Calculated properties

crystal  space group  case  theory  remark  result  experiment
TiNi  P-6m2  at 7.5 GPa  PW91+SOC  -  density of states within about 0.2 eV of the Fermi level 1.274 states/eV per atom; mean Fermi velocity 2.398 10⁵ m/s  -
tetragonal Mn-Fe compound MnFe3  P4/mmm, no. 123  under biaxial strain of +2% in the (100) plane  GGA-PBEsol  -  density of states within about 0.2 eV of the Fermi level 1.007 states/eV per atom; mean Fermi velocity 2.577 10⁵ m/s; spin polarisation near the Fermi level 41.17 %; largest spin moment on one atom 2.343 μB; energy relative to the unstrained cell 7.872 meV/atom; mean in-plane stress, positive in tension 5.683 GPa  -
tetragonal Mn-Au compound Mn2Au  I4/mmm, no. 139  -  DFT-LDA  not the ground state  density of states within about 0.2 eV of the Fermi level 0.755 states/eV per atom; mean Fermi velocity 3.646 10⁵ m/s; spin polarisation near the Fermi level 4.24 %; largest spin moment on one atom 3.382 μB  ordered moment 4 μB (for Mn, roughly, by neutron diffraction, on a powder)
A-type Pr2O3  P-3m1, no. 164  under biaxial strain of +2% in the (10-10) plane  GGA-PBE  -  density of states within about 0.2 eV of the Fermi level 1.932 states/eV per atom; spin polarisation near the Fermi level 100 %; largest spin moment on one atom 1.877 μB; energy relative to the unstrained cell 3.899 meV/atom; mean in-plane stress, positive in tension 1.976 GPa  -
tetragonal Fe-Co-Pd compound Fe2CoPd  P4/mmm, no. 123  -  GGA-PBEsol  -  density of states within about 0.2 eV of the Fermi level 0.755 states/eV per atom; mean Fermi velocity 3.304 10⁵ m/s; spin polarisation near the Fermi level -60.96 %; largest spin moment on one atom 2.794 μB  -
Janus PtSSe  -  under biaxial strain of +2.4% in the (0001) plane  GGA-PBE  doubtful  density of states within about 0.2 eV of the Fermi level 0.159 states/eV per atom  -
tetragonal TaVCN  P4/mmm, no. 123  -  r²SCAN  -  density of states within about 0.2 eV of the Fermi level 0.534 states/eV per atom; mean Fermi velocity 5.323 10⁵ m/s  -
tetragonal La3Ni2B2N3  I4/mmm, no. 139  under biaxial strain of -1.2% in the (001) plane  r²SCAN  -  density of states within about 0.2 eV of the Fermi level 0.386 states/eV per atom; energy relative to the unstrained cell 3.409 meV/atom; mean in-plane stress, positive in tension -2.992 GPa  -
B2 NiGa  Pm-3m, no. 221  -  GGA-PBEsol  -  density of states within about 0.2 eV of the Fermi level 0.425 states/eV per atom; mean Fermi velocity 7.037 10⁵ m/s; shear modulus (Hill average) 48.50 GPa; Young's modulus (Hill average) 133.3 GPa; elastic constant C11 198.8 GPa; elastic constant C12 165.5 GPa  -
WReO6  P4/mmm  at 6 GPa  GGA-PBE  -  density of states within about 0.2 eV of the Fermi level 0.167 states/eV per atom  -
rhombohedral Sn2CGe  R3m, no. 160  -  LAK  -  density of states within about 0.2 eV of the Fermi level 0.142 states/eV per atom  -
NbOSe  -  freestanding sheet  GGA-PBE  -  density of states within about 0.2 eV of the Fermi level 1.204 states/eV per atom  -
orthorhombic VMoSi2 (vanadium molybdenum silicide)  Pmmm, no. 47  -  SCAN  -  density of states within about 0.2 eV of the Fermi level 0.644 states/eV per atom; mean Fermi velocity 5.109 10⁵ m/s  -
hexagonal HfRuN2 (hafnium ruthenium nitride)  P-6m2, no. 187  -  GGA-PBEsol  -  density of states within about 0.2 eV of the Fermi level 0.719 states/eV per atom; mean Fermi velocity 2.669 10⁵ m/s  -
cubic Ru-Al compound RuAl  P2_13, no. 198  -  GGA-PBEsol  -  density of states within about 0.2 eV of the Fermi level 0.762 states/eV per atom  -
rock salt AgF  -  -2.4% [001] uniaxial strain  TPSS  doubtful  density of states within about 0.2 eV of the Fermi level 0.185 states/eV per atom  -